PBE predicts that trigonal Cu6BrCl5 (space group No. 157) has a density of 4.304 g/cm³, a mean distance to the nearest neighbour of 2.348 Å, a lattice constant a of 6.680 Å, a lattice constant c of 6.374 Å, a mean distance from Cl to its 4 nearest neighbours of 2.352 Å and a mean distance from Br to its 4 nearest neighbours of 2.474 Å.
HSE06 predicts that rhombohedral GeSb2Se4 (space group No. 160) (remark: doubtful) has a theoretical smallest direct gap of 0.342 eV.
HSE06 gives a V_Ge^0 center in trigonal SiGe (space group No. 156) (36-atom cell) a net spin moment of the cell of 0.000 μB and a largest spin moment on one atom of 0.001 μB.
PBEsol gives the trigonal ZnHgSeTe (11-20) surface (space group No. 156) (6.5 Å film) an electron affinity of 4.15 eV.
rev-vdW-DF2 predicts that HfZrN2 (space group P-3m1) has a density of states within about 0.4 eV of the Fermi level of 0.314 states/eV per atom.
PBEsol predicts that the tetragonal Co2BaAs2 (101) surface (space group No. 139) (3.7 Å film) has a density of states within about 0.2 eV of the Fermi level of 0.999 states/eV per atom and a spin polarisation near the Fermi level of -60.74 %.
PET-OMat-S (machine-learned potential) gives the (11-20) surface of In2CTe (space group R3m) (6.0 Å film) a surface energy of 0.47 J/m².
PBEsol gives tetragonal Cd2SSe (space group No. 123) an energy of formation of -0.49 eV per atom.
r2SCAN gives Ta substituting for Mo (next to 2 S, 1 Se and 3 Te) in a sheet of Mo4SeS3Te4 (1 in 16) (remark: doubtful: it includes the strain energy of another functional's geometry) a substitution energy of -0.54 eV.
rev-vdW-DF2 predicts that HfTiN2 (space group P4/mmm) has a density of states within about 0.2 eV of the Fermi level of 0.416 states/eV per atom and a mean Fermi velocity of 7.230 10⁵ m/s.
PBEsol gives the (0001) surface of AuAg3 (space group P63/mmc) (7.1 Å film) a mean distance to the nearest neighbour of 2.862 Å, a distance between the film's outermost nuclei of 4.702 Å and a shortest distance between two atoms of 2.852 Å.
PBEsol gives a Ga_Al center in rhombohedral AlScO3 (space group No. 161) (1 in 8) a substitution energy of 3.10 eV.
HSE06 predicts that the (11-20) surface of MgGeN2 (space group P3m1) (6.5 Å film) has a theoretical smallest direct gap of 2.201 eV. As measured, MgGeN2 (Pna21) has a band gap of 4.28 eV (film, optical transmittance).
HSE06 predicts that the zinc-blende ZnS (110) surface (space group No. 216) (11.4 Å film) has a theoretical smallest direct gap of 3.646 eV. As measured, bulk ZnS (sphalerite, F-43m) has a band gap of 3.54 eV (298 K).
PBEsol gives a sheet of NbW3Te6S2 an energy of formation of -0.35 eV per atom.
r2SCAN gives the (11-20) surface of BaAgAs (space group P63/mmc) (11.4 Å film) a mean distance to the nearest neighbour of 2.829 Å, a distance between the film's outermost nuclei of 9.334 Å and a shortest distance between two atoms of 2.534 Å.
HSE06@PBE predicts that monoclinic HfSSe (space group No. 11) has a theoretical widest gap near the Fermi level of 1.520 eV and a theoretical gap between filled and empty levels of 1.520 eV.
PBE gives a (001) film of Mo2Fe (about 13 Å thick ({110} on the underlying cubic axes), with W for the outermost Mo) a net moment of 0.68 μB per atom.
HSE06@PBE gives the rutile SnO2 (001) surface (space group No. 136) (4.8 Å film) a theoretical band gap of 2.03 eV. When bulk SnO2 (tetragonal, P42/mnm) is measured, the band gap is 3.6 eV.
SevenNet-0+D3(BJ) (machine-learned potential) predicts that a F_O center in rhombohedral ZnMgO2 (space group No. 166) (under -1.5% of biaxial strain in the (0001) plane ({111} on the underlying cubic axes), 1 in 26) has a substitution energy of 1.24 eV.
PBE+U gives the anti-CdI2-type Ti2O (11-20) surface (8.9 Å film) a work function of 3.17 eV.
PBE predicts that monoclinic VNbTi2Ta4B8 (space group No. 12) has a theoretical band gap of 0.00 eV.
r²SCAN+D3(BJ) predicts that a neutral P-on-Sb antisite (next to 4 Al) in Al3InP2Sb2 (space group P1) (32-atom cell) has a theoretical widest gap near the Fermi level of 1.228 eV and a theoretical gap between filled and empty levels of 1.228 eV.
PBE predicts that Pb substituting for Al in GaAlO3 (space group R3c) (1 in 8) has a substitution energy of 7.91 eV.